DFT results

| Formula | Space group | Functional | Remark | Result | experiment |
|---|---|---|---|---|---|
| ZrInN2 | P4/mmm, No. 123 | rMS-RPBEl | - | cell volume per atom 12.8 Å^3/atom | - |
| PtSrSb2O6 | R3, No. 146 | r2SCAN | doubtful: it relaxed to a cell whose proportions differ from the given one's by over 8% | electron effective mass m* 0.79 m_e | - |
| ordered Sn0.1Ge0.1Si0.8 | Imm2, No. 44 | PBEsol | - | cell volume per atom 21.5 Å^3/atom | - |
| Ba2PdO2F2 | I4/mmm | r2SCAN | - | cell volume per atom 17.3 Å^3/atom | volume = 17.19 Å³/atom (diffraction) |